Calculations on recoil-free γ-ray resonance absorption by ruthenium-99 in CrIr₆Ru (P4/mmm) with DFT (r2SCAN) yield an isomer shift (IS) at the Ru site relative to Ru metal of -0.17 mm/s, a Mössbauer quadrupole coupling of ruthenium of 0.13 mm/s, an electric field gradient (EFG) V_zz at ruthenium nuclei of 1.70 ×10²¹ V/m² and an asymmetry parameter η of the Ru EFG tensor of 0.00. With r2SCAN+U, we obtain for AcZnPuO6 (P312) a calculated E_gap of 1.75 eV. Calculations on RuY₂ (I4/mcm) with DFT (r2SCAN) yield a Fermi-level density of states of 0.62 per eV per atom. With DFT (r2SCAN), we obtain for Er₂Ge₅Rh₃ (C2/c) an erbium 5d density of states at the Fermi energy per eV per erbium atom of 0.43, a rhodium 4d density of states at the Fermi energy per eV per rhodium atom of 0.63, a germanium 4s density of states at the Fermi energy per eV per germanium atom of 0.043 and a germanium 4p density of states at the Fermi energy per eV per germanium atom of 0.24. With DFT (r2SCAN), we obtain for LaSiP3 (Pna21) a mean net atomic charge of La from Bader analysis of 1.73 e, a mean net atomic charge of Si from Bader analysis of 2.15 e and a mean net atomic charge of P from Bader analysis of -1.29 e. Calculations on Mo₂NdO₈Tl (P4/nnc) with hybrid DFT (HSE06) (remark: 4f levels left out) yield a calculated E_gap of 4.60 eV. With r2SCAN+U, we obtain for Be₃Mn₄O₁₂Si₃Te (P4̄3n) a nearest-neighbour Be–O distance of 1.63 Å, a nearest-neighbour Si–O distance of 1.63 Å, a nearest-neighbour Mn–O distance of 2.08 Å and a nearest-neighbour Mn–Te distance of 2.75 Å. With DFT (r2SCAN), we obtain for Ge₃Ti₄V (I4/mcm) a shear modulus G of 86.9 GPa, a Young's modulus of 217 GPa, a Poisson ratio (ν) of 0.25, a mass per unit volume of 6.20 g cm⁻³, a bulk modulus of 144 GPa and an A_U of 0.42. Calculations on O₁₂Te₃Tl₂U (R3̄m) with DFT (r2SCAN) yield a Fermi-level DOS including spin-orbit effects of 0.10 per eV per atom. With DFT (r2SCAN), we obtain for Ca4AgInN2 (Amm2) a 4d-projected electron count per Ag site in the occupied bands of 9.9, an occupied Ag 4d band centre relative to E_F of -4.85 eV, a 5s-projected electron count per In site in the occupied bands of 1.6, an occupied In 5s band centre relative to E_F of -5.35 eV, a 5p-projected electron count per In site in the occupied bands of 2.7 and an occupied In 5p band centre relative to E_F of -1.67 eV. With DFT (r2SCAN), we obtain for AlSc₃Zn₈ (R3m) a scandium 3d density of states at the Fermi energy per eV per scandium atom of 1.25, a zinc 3d density of states at the Fermi energy per eV per zinc atom of 0.013 and an aluminum 3p density of states at the Fermi energy per eV per aluminum atom of 0.25. Calculations on orthorhombic NaTaO3 (Pnma) with DFT (r2SCAN) yield a Pugh ratio (K/G) of 1.30, a speed of sound (longitudinal) of 6.17 km s⁻¹, a transverse speed of sound of 3.80 km s⁻¹, a v_m of 4.19 km s⁻¹, a Debye temp. of 550 K and a lower limit of lattice thermal conductivity of 1.5 W/(m K). Calculations on recoil-free γ-ray resonance absorption by tin-119 in BiPd₄Sn₃Sr₂ (P4̄m2) with DFT (r2SCAN) yield an average Mössbauer isomer shift (IS) referenced to CaSnO₃ or SnO₂ of 1.92 mm/s. With r2SCAN+U, we obtain for Al₂AmCeO₆ (Imm2) a saturation magnetisation μ_0M_s of 0.77 T and a DOS spin polarization at E_F of 100 %. Calculations on lithium bisulfate (P2₁/c) with r2SCAN+rVV10 yield a ⟨V_Bader⟩(Li) of 3.2 Å³, a ⟨V_Bader⟩(H) of 1.4 Å³, a ⟨V_Bader⟩(S) of 3.5 Å³ and a ⟨V_Bader⟩(O) of 16.9 Å³. Calculations on AgMg3S4 (Pm-3m) with DFT (r2SCAN) yield an electric field gradient (EFG) V_zz at silver nuclei of 0.00 ×10²¹ V/m², an electric field gradient (EFG) V_zz at magnesium nuclei of -0.05 ×10²¹ V/m², an asymmetry parameter η of the Mg EFG tensor of 0.00, a magnitude of e²qQ/h at the Mg site of 0.234 MHz and a Mg NQR frequency ν_NQR (highest line) of 0.070 MHz. With r2SCAN+rVV10, we obtain for AsBiCaMg₂ (P3m1) a bulk modulus B of 47 GPa. With DFT (r2SCAN), we obtain for Ag₉AlZn₂ (P4/mmm) an electric field gradient (EFG) V_zz at zinc nuclei of 0.20 ×10²¹ V/m², an asymmetry parameter η of the Zn EFG tensor of 0.00, a magnitude of e²qQ/h at the Zn site of 0.577 MHz, a Zn NQR frequency ν_NQR (highest line) of 0.173 MHz, an electric field gradient (EFG) V_zz at aluminum nuclei of -0.19 ×10²¹ V/m² and an asymmetry parameter η of the Al EFG tensor of 0.00. With DFT (r2SCAN), we obtain for YNi4As2 (P42/mnm) a colour parameter L* of 74, a CIE 1976 a* coordinate of 3, a CIELAB b* of 5 and a CIELAB chroma C* of 6. With r2SCAN+U, we obtain for FeO₆PdPt₂ (Cmmm) a largest on-site spin moment (sphere-integrated) of 3.54 Bohr magnetons. Calculations on InIrZr (Pnma) with DFT (r2SCAN) yield an absorption cross section per unit volume of a small sphere in water from 400 to 700 nm of 13 μm²/μm³ and an absorption cross section per unit volume of a small sphere in water from 700 to 1350 nm of 4.8 μm²/μm³. With DFT (r2SCAN), we obtain for gadolinium scandium oxide (Imma) a Pugh ratio (K/G) of 2.15, a speed of sound (longitudinal) of 6.42 km s⁻¹, a transverse speed of sound of 3.44 km s⁻¹, a v_m of 3.84 km s⁻¹, a Debye temp. of 490 K and a lower limit of lattice thermal conductivity of 1.4 W/(m K). In experiments on GdScO3 (Pnma), the longitudinal speed of sound is 6.57 km/s (averaged as for a polycrystal, from the elastic constants) and the transverse speed of sound is 3.55 km/s (averaged as for a polycrystal, from the elastic constants). With r2SCAN+rVV10, we obtain for LaYAs2 (P4/mmm) a position of the reflectivity dip of 540 nm and a reflectivity at the dip wavelength of 33 %. Calculations on Rb2NiRhF6 (I4/mmm) with r2SCAN+U yield a largest on-site spin moment (sphere-integrated) of 1.71 Bohr magnetons.